DFT results

- Ag₂HgS₃SeSi (Cm): DFT-HSE06 computed smallest direct band-gap energy Eg,dir 1.58 eV
- BiCu7O12 (Im-3): r2SCAN+U computed smallest direct band-gap energy Eg,dir 0.76 eV
- Cd2GeS4 (I-42m): DFT-r2SCAN computed smallest direct band-gap energy Eg,dir 2.57 eV
- Al2CTe (I-42d): HSE06+D3 computed smallest direct band-gap energy Eg,dir 1.32 eV, computed band gap with SOC 1.19 eV, density ρ 4.49 g/cm³, energy relative to competing phases 77 meV per atom
- stillwellite-type BO₅PSr: DFT-HSE06 computed smallest direct band-gap energy Eg,dir 7.43 eV
- CdMgS₄Zn₂ (I-42m): DFT-HSE06 computed smallest direct band-gap energy Eg,dir 3.26 eV
- Cu₃PSSe₃ (Cm): DFT-HSE06 computed smallest direct band-gap energy Eg,dir 1.51 eV, computed band gap with SOC 1.44 eV, density ρ 5.10 g/cm³, energy relative to competing phases 15 meV per atom
- La₄O₄Se₃ (Amm2): DFT-HSE06 computed smallest direct band-gap energy Eg,dir 2.24 eV; vs experiment: band gap 1.89 eV (diffuse reflectance)
- AlAuTe₂ (Ibam): DFT-HSE06 computed smallest direct band-gap energy Eg,dir 1.41 eV
- cubic Na₂O₄W: DFT-HSE06 computed smallest direct band-gap energy Eg,dir 6.71 eV, computed band gap with SOC 6.70 eV, density ρ 5.10 g/cm³, energy relative to competing phases -80 meV per atom
- GeNa₂O₃ (Cmc2₁): DFT-HSE06 computed smallest direct band-gap energy Eg,dir 5.16 eV
- Cu2CdSiSe4 (Pmn21): HSE06+D3 computed smallest direct band-gap energy Eg,dir 1.75 eV, density ρ 5.59 g/cm³, energy relative to competing phases -23 meV per atom
- B₂HgO₆Sn (R-3): r2SCANh computed smallest direct band-gap energy Eg,dir 3.61 eV, computed band gap with SOC 3.27 eV, density ρ 6.63 g/cm³, energy relative to competing phases 8 meV per atom
- La₂O₅Zr (Pnma): DFT-HSE06 computed smallest direct band-gap energy Eg,dir 5.62 eV, computed band gap with SOC 5.54 eV
- Ba₃O₆W (Fm-3m): DFT-HSE06 computed smallest direct band-gap energy Eg,dir 4.13 eV
- GeO₅Sr₃ (P4/ncc): DFT-HSE06 computed smallest direct band-gap energy Eg,dir 4.58 eV, computed band gap with SOC 4.58 eV, density ρ 4.80 g/cm³, energy relative to competing phases 3 meV per atom
- Lu2MoO6 (C2/c): DFT-HSE06 computed smallest direct band-gap energy Eg,dir 3.19 eV
- SrLaMgSbO6 (Pc): DFT-HSE06 computed smallest direct band-gap energy Eg,dir 5.58 eV
- BaIn₂P₂ (P2₁/m): DFT-HSE06 computed smallest direct band-gap energy Eg,dir 0.95 eV
- InSbSe₃ (P2₁/m): DFT-HSE06 computed smallest direct band-gap energy Eg,dir 1.46 eV; vs experiment: InSbSe3 (Pnma): band gap 0.92 eV (optical measurement)
- AgGeInSe₄ (I-4): HSE06+D3 computed smallest direct band-gap energy Eg,dir 1.93 eV, density ρ 5.80 g/cm³, energy relative to competing phases -20 meV per atom
- CdCuMn₂O₆ (C2/m): r2SCAN+U computed smallest direct band-gap energy Eg,dir 2.12 eV
- La₂Se₅Th (Pnma): DFT-HSE06 computed smallest direct band-gap energy Eg,dir 1.82 eV
- BrF₃Ge (Cmc2₁): HSE06+D3 computed smallest direct band-gap energy Eg,dir 5.56 eV, computed band gap with SOC 5.42 eV, density ρ 3.20 g/cm³, energy relative to competing phases 15 meV per atom
- Ag2HgGeTe4 (I-42m): DFT-HSE06 computed smallest direct band-gap energy Eg,dir 0.23 eV
- BaF₄Mg (Cmc2₁): HSEsol computed smallest direct band-gap energy Eg,dir 9.30 eV, density ρ 4.63 g/cm³, energy relative to competing phases 2 meV per atom; vs experiment: optical gap 9.5 eV (absorption onset from transmission and excitation spectra), density 4.5 g/cm³
- Bi₂O₂Sr₅ (Ima2): DFT-HSE06 computed smallest direct band-gap energy Eg,dir 1.60 eV, density ρ 5.40 g/cm³, energy relative to competing phases 52 meV per atom
- double perovskite La₂MgO₆Ti: DFT-HSE06 computed smallest direct band-gap energy Eg,dir 4.95 eV
- KO₃Ta (Pm-3m): r2SCANh computed smallest direct band-gap energy Eg,dir 4.07 eV, density ρ 7.06 g/cm³, energy relative to competing phases -86 meV per atom; vs experiment: smallest direct gap 4.35 eV (single crystal, spectroscopic ellipsometry), density 7.022 g/cm³ (cubic perovskite, calculated from crystal structure)
- CoCuO₂ delafossite: DFT-HSE06 computed smallest direct band-gap energy Eg,dir 3.25 eV
- ordered In₀.₂Al₀.₈Sb (Imm2): DFT-HSE06 computed smallest direct band-gap energy Eg,dir 1.68 eV, computed band gap with SOC 1.40 eV
- S₃SbSc (Pnma): r2SCAN+rVV10 computed smallest direct band-gap energy Eg,dir 1.73 eV